According to PBEsol, the (100) surface of Mn5Ge (Cmmm) (3.7 Å film) (remark: doubtful) has a near-Fermi-level density of states (DOS, window half-width ≈ 0.2 eV) of 1.091 states/eV per atom, a spin polarization around the Fermi energy of -27.49 % and a largest single-site spin moment (m_max) of 2.855 μ_B. At the r2SCAN level, NdSbTe (P4/nmm) shows a near-Fermi-level density of states (DOS, window half-width ≈ 0.2 eV) of 0.250 states/eV per atom, a spin polarization around the Fermi energy of 62.92 % and a largest single-site spin moment (m_max) of 2.781 μ_B. Experimentally, NdSbTe (P4/nmm) has an ordered moment of 1.7 μB (for Nd, 1.8 K, neutron powder diffraction). According to HSE06, BaZnAl2 (#166) has a near-Fermi-level density of states (DOS, window half-width ≈ 0.2 eV) of 0.466 states/eV per atom and a Fermi velocity averaged over the Fermi surface of 5.476 10⁵ m/s. At the r2SCAN+rVV10 level, Y5Ir4Ni (#123) shows a near-Fermi-level density of states (DOS, window half-width ≈ 0.2 eV) of 0.494 states/eV per atom. At the r2SCAN level, the FeCu8 (110) surface (#139) (10.7 Å film) (remark: not the ground state) shows a near-Fermi-level density of states (DOS, window half-width ≈ 0.2 eV) of 0.474 states/eV per atom, a spin polarization around the Fermi energy of -42.23 % and a largest single-site spin moment (m_max) of 3.104 μ_B. At the MGGAC level, Zr3Ta2AlC2 (P3m1) shows a near-Fermi-level density of states (DOS, window half-width ≈ 0.2 eV) of 0.596 states/eV per atom. At the HSEsol level, the (010) surface of SrMg5In2 (Immm) (13.0 Å film) shows a near-Fermi-level density of states (DOS, window half-width ≈ 0.2 eV) of 0.417 states/eV per atom. At the HSEsol level, the (10-10) surface of Y3PtIn5 (P-62m) (19.2 Å film) shows a near-Fermi-level density of states (DOS, window half-width ≈ 0.2 eV) of 0.353 states/eV per atom. At the r2SCAN level, a (100) film of Zr2Sn (about 8 Å thick, with Pb for the outermost Sn) shows a near-Fermi-level density of states (DOS, window half-width ≈ 0.2 eV) of 1.251 states/eV per atom. According to r2SCAN, the CoCu6Al (11-20) surface (#166) (6.0 Å film) has a near-Fermi-level density of states (DOS, window half-width ≈ 0.2 eV) of 0.365 states/eV per atom, a spin polarization around the Fermi energy of -19.32 % and a largest single-site spin moment (m_max) of 1.947 μ_B. At the r2SCAN level, a slab model of the (10-10) surface of HfNbCSn (about 8 Å thick, with Ge for the outermost Sn) shows a near-Fermi-level density of states (DOS, window half-width ≈ 0.2 eV) of 0.589 states/eV per atom. According to HISS, the (001) surface of Pd2Au8Ag (C2/m) (12.3 Å film) has a near-Fermi-level density of states (DOS, window half-width ≈ 0.2 eV) of 0.240 states/eV per atom. According to PBEsol, the (100) surface of CrFe3Ir4 (I4/mmm) (7.5 Å film) (remark: doubtful) has a near-Fermi-level density of states (DOS, window half-width ≈ 0.2 eV) of 1.236 states/eV per atom, a spin polarization around the Fermi energy of -17.09 % and a largest single-site spin moment (m_max) of 2.681 μ_B. At the TM level, the Au2Ag8In (110) surface (#12) (7.9 Å film) (remark: doubtful) shows a near-Fermi-level density of states (DOS, window half-width ≈ 0.2 eV) of 0.351 states/eV per atom. At the v2-sregTM level, the AlSnS2 (100) surface (#140) (15.6 Å film) shows a near-Fermi-level density of states (DOS, window half-width ≈ 0.2 eV) of 0.155 states/eV per atom. According to r2SCAN, the V2Ni3 (110) surface (#63) (8.3 Å film) has a near-Fermi-level density of states (DOS, window half-width ≈ 0.2 eV) of 0.764 states/eV per atom, a spin polarization around the Fermi energy of 28.62 % and a largest single-site spin moment (m_max) of 1.399 μ_B. At the r2SCAN level, the MnPt2Zn8 (001) surface (#71) (10.5 Å film) (remark: not the ground state) shows a near-Fermi-level density of states (DOS, window half-width ≈ 0.2 eV) of 0.383 states/eV per atom and a largest single-site spin moment (m_max) of 3.817 μ_B. At the LDA level, the Zr4N3 (100) surface (#139) (4.5 Å film) shows a near-Fermi-level density of states (DOS, window half-width ≈ 0.2 eV) of 0.394 states/eV per atom. According to optPBE-vdW, a (001) film of Pd8Al (about 8 Å thick, with Si for the outermost Al) has a near-Fermi-level density of states (DOS, window half-width ≈ 0.2 eV) of 1.202 states/eV per atom. According to HSE06, the MnRh3Ga2 (11-20) surface (#164) (6.3 Å film) has a near-Fermi-level density of states (DOS, window half-width ≈ 0.2 eV) of 0.199 states/eV per atom, a spin polarization around the Fermi energy of 4.27 % and a largest single-site spin moment (m_max) of 4.397 μ_B. At the r2SCAN+rVV10 level, Ti3Co5Al2 (P4/mmm) shows a near-Fermi-level density of states (DOS, window half-width ≈ 0.2 eV) of 0.352 states/eV per atom, a spin polarization around the Fermi energy of 78.90 % and a largest single-site spin moment (m_max) of 1.340 μ_B. At the rev-vdW-DF2 level, the (101) surface of Fe4Al3 (I4/mmm) (8.7 Å film) shows a near-Fermi-level density of states (DOS, window half-width ≈ 0.2 eV) of 0.775 states/eV per atom, a spin polarization around the Fermi energy of -32.24 % and a largest single-site spin moment (m_max) of 2.655 μ_B. According to WC, the Y2NiP (010) surface (#38) (11.6 Å film) has a near-Fermi-level density of states (DOS, window half-width ≈ 0.2 eV) of 0.923 states/eV per atom. According to PBEsol+D3(BJ), AgCu2Al (#59) has a near-Fermi-level density of states (DOS, window half-width ≈ 0.2 eV) of 0.328 states/eV per atom.